DFT results

r2SCAN gives ZrTiSb (I4/mmm) a largest atomic moment of 0.55 μB, a magnetisation of 0.00 T, a size of the spin polarisation at Fermi level of 0.00 % and a lead of parallel spins over the best other order of -10 meV per magnetic atom. As measured, NiWO4 (P2/c) has an ordered moment of 2.25 μB (single crystal, for Ni, single-crystal neutron diffraction). r2SCAN+U gives NiWO4 (P2/c) a largest atomic moment of 1.70 μB, a magnetisation of 0.00 T and a lead of parallel spins over the best other order of -8 meV per magnetic atom. In experiments on Y2Co7B3 (P6/mmm), the ordered moment is 0.5 μB (for Co, Co 6i1 site, neutron diffraction) and the saturation moment per atom is 0.1767 μB (polycrystal, 4.2 K, magnetisation to 9 T). r2SCAN predicts that Y₂Co₇B₃ (P6/mmm) has a largest atomic moment of 1.96 μB, a magnetisation of 0.48 T, a size of the spin polarisation at Fermi level of 61 % and a lead of parallel spins over the best other order of 5 meV per magnetic atom. r2SCAN gives Mn₂Ni₅Ge (P4/mmm) a largest atomic moment of 3.60 μB, a magnetisation of 0.04 T, a size of the spin polarisation at Fermi level of 16 % and a lead of parallel spins over the best other order of -156 meV per magnetic atom. HSE06 gives Bi₂CoFeO₆ (P4mm) a largest atomic moment of 3.71 μB, a magnetisation of 0.00 T and a lead of parallel spins over the best other order of -117 meV per magnetic atom. r2SCAN gives BiIrO4 (P21/c) (remark: the magnetic order is undecided) a largest atomic moment of 0.39 μB, a magnetisation of 0.00 T, a size of the spin polarisation at Fermi level of 0.00 % and a lead of parallel spins over the best other order of -3 meV per magnetic atom. r2SCAN predicts that LiNbO3-type LiUO₃ has a largest atomic moment of 0.92 μB, a magnetisation of 0.00 T and a lead of parallel spins over the best other order of -7 meV per magnetic atom. r2SCAN+U predicts that Ni₇O₈ (Fm3̄m) has a largest atomic moment of 1.66 μB, a magnetisation of 0.00 T and a lead of parallel spins over the best other order of -107 meV per magnetic atom. r2SCAN+U predicts that BaCuV₂O₇ (Pnma) (remark: the magnetic order is undecided) has a largest atomic moment of 0.73 μB, a magnetisation of 0.07 T and a lead of parallel spins over the best other order of 0.0 meV per magnetic atom. r2SCAN predicts that BaFe₂P₂ (I4/mmm) has a largest atomic moment of 2.55 μB, a magnetisation of 0.00 T, a size of the spin polarisation at Fermi level of 0.00 % and a lead of parallel spins over the best other order of -205 meV per magnetic atom. r2SCAN+rVV10 predicts that Mn₃Ni₅ (Cmmm) has a largest atomic moment of 3.54 μB, a magnetisation of 0.76 T, a size of the spin polarisation at Fermi level of 52 % and a lead of parallel spins over the best other order of -31 meV per magnetic atom. In the lab, ZnFe2O4 (Fd-3m) shows an ordered moment of 4 μB (for Fe, 4.2 K). In the lab, ZnFe2O4 (cubic spinel, Fd-3m) shows a saturation magnetisation of 0.289 T (film, nanostructure, 298 K, as-sputtered in 27 mTorr O2, nanocrystalline, cation-disordered). HSE06 predicts that spinel zinc ferrite (Fd3̄m) has a largest atomic moment of 4.06 μB, a magnetisation of 1.55 T and a lead of parallel spins over the best other order of 7 meV per magnetic atom. As measured, Mn5Ge3 (P63/mcm) has an ordered moment of 2.6 μB (hexagonal D8_8 Mn5Si3-type, for Mn, magnetometry) and a saturation magnetisation of 1.343 T (bulk material). r2SCAN predicts that Mn₅Ge₃ (P6₃/mcm) has a largest atomic moment of 3.45 μB, a magnetisation of 1.60 T, a size of the spin polarisation at Fermi level of 8 % and a lead of parallel spins over the best other order of 14 meV per magnetic atom. When NdMnSi (Pmmn) is measured, the ordered moment is 2.97 μB (for Mn, 2 K, neutron powder diffraction). r2SCAN gives NdMnSi (P4/nmm) (remark: 4f moments left out) a largest atomic moment of 3.58 μB, a magnetisation of 0.00 T, a size of the spin polarisation at Fermi level of 0.00 % and a lead of parallel spins over the best other order of -115 meV per magnetic atom. r2SCAN+U gives MgNiGe₂O₆ (R3) a largest atomic moment of 1.70 μB, a magnetisation of 0.00 T and a lead of parallel spins over the best other order of -2 meV per magnetic atom. r2SCAN predicts that Y₂NpS₃ (I4/mmm) has a largest atomic moment of 3.59 μB, a magnetisation of 0.00 T, a size of the spin polarisation at Fermi level of 0.00 % and a lead of parallel spins over the best other order of -97 meV per magnetic atom. r2SCAN+U predicts that Fe₅Cr(PO₄)₆ (R3) has a largest atomic moment of 4.11 μB, a magnetisation of 0.05 T and a lead of parallel spins over the best other order of -25 meV per magnetic atom. In experiments on FeGe (P6/mmm), the ordered moment is 1.7 μB (for Fe, roughly). In experiments on FeGe (P213), the net moment is 0.5 μB/atom (on a bulk sample). r2SCAN predicts that hexagonal FeGe (P6/mmm) (remark: the magnetic order is undecided) has a largest atomic moment of 2.34 μB, a magnetisation of 0.00 T, a size of the spin polarisation at Fermi level of 0.00 % and a lead of parallel spins over the best other order of -1 meV per magnetic atom. r2SCAN predicts that Ti₄CrCuGe₅ (I222) has a largest atomic moment of 2.44 μB, a magnetisation of 0.00 T, a size of the spin polarisation at Fermi level of 0.00 % and a lead of parallel spins over the best other order of -52 meV per magnetic atom. When ScFeGe (P-62m) is measured, the ordered moment is 0.53 μB (hexagonal Fe2P-type, single crystal, for Fe, 4 K, single-crystal neutron diffraction). r2SCAN predicts that ScFeGe (P6̄2m) has a largest atomic moment of 2.79 μB, a magnetisation of 0.00 T, a size of the spin polarisation at Fermi level of 0.00 % and a lead of parallel spins over the best other order of -8.9 meV per magnetic atom. r2SCAN+U gives LiMnAsO4 (Pnma) a largest atomic moment of 4.24 μB, a magnetisation of 0.00 T and a lead of parallel spins over the best other order of -14 meV per magnetic atom. r2SCAN predicts that Mo₆Co₇ (R3̄m) (remark: the magnetic order is undecided) has a largest atomic moment of 1.91 μB, a magnetisation of 0.82 T, a size of the spin polarisation at Fermi level of 14 % and a lead of parallel spins over the best other order of 3 meV per magnetic atom. HSE06 predicts that SrV₄O₈ (C2/m) (remark: the magnetic order is undecided) has a largest atomic moment of 1.49 μB, a magnetisation of 0.39 T and a lead of parallel spins over the best other order of 0.0 meV per magnetic atom. r2SCAN predicts that SrCo2H6 (Pmma) has a largest atomic moment of 1.39 μB, a magnetisation of 0.00 T, a size of the spin polarisation at Fermi level of 0.00 % and a lead of parallel spins over the best other order of -11 meV per magnetic atom. r2SCAN predicts that CoAlGe (Pnma) (remark: the magnetic order is undecided) has a largest atomic moment of 0.11 μB, a magnetisation of 0.03 T, a size of the spin polarisation at Fermi level of 6 % and a lead of parallel spins over the best other order of 1 meV per magnetic atom. r2SCAN gives ZnMnCr₄S₈ (F4̄3m) a largest atomic moment of 4.07 μB, a magnetisation of 0.32 T and a lead of parallel spins over the best other order of -2.8 meV per magnetic atom. r2SCAN predicts that Hf₅Ga₃ (I4/mcm) has a largest atomic moment of 0.44 μB, a magnetisation of 0.22 T, a size of the spin polarisation at Fermi level of 13 % and a lead of parallel spins over the best other order of 7 meV per magnetic atom. Experimentally, Fe2O3 (R-3c) has an ordered moment of 4.9 μB (α, for Fe) and a saturation magnetisation of 0.00264 T (hematite, 273 K, weak moment of canted antiferromagnet). r2SCAN gives α-ferric oxide (R3̄c) a largest atomic moment of 3.70 μB, a magnetisation of 0.00 T and a lead of parallel spins over the best other order of -398 meV per magnetic atom. As measured, RbCoF3 (phase not stated) has an ordered moment of 3 μB (for Co, 4.2 K). r2SCAN gives rubidium cobalt fluoride (P6₃/mmc) (remark: the magnetic order is undecided) a largest atomic moment of 2.61 μB and a magnetisation of 0.00 T. r2SCAN predicts that HfVGe (I4/mmm) has a largest atomic moment of 1.13 μB, a magnetisation of 0.00 T, a size of the spin polarisation at Fermi level of 0.00 % and a lead of parallel spins over the best other order of -32 meV per magnetic atom. r2SCAN predicts that Fe8Si (I4/mmm) has a largest atomic moment of 2.74 μB, a magnetisation of 2.28 T, a size of the spin polarisation at Fermi level of 38 % and a lead of parallel spins over the best other order of 216 meV per magnetic atom. r2SCAN predicts that BiSc₆Te₄ (Cmcm) (remark: the magnetic order is undecided) has a largest atomic moment of 0.33 μB, a magnetisation of 0.10 T, a size of the spin polarisation at Fermi level of 26 % and a lead of parallel spins over the best other order of 1 meV per magnetic atom.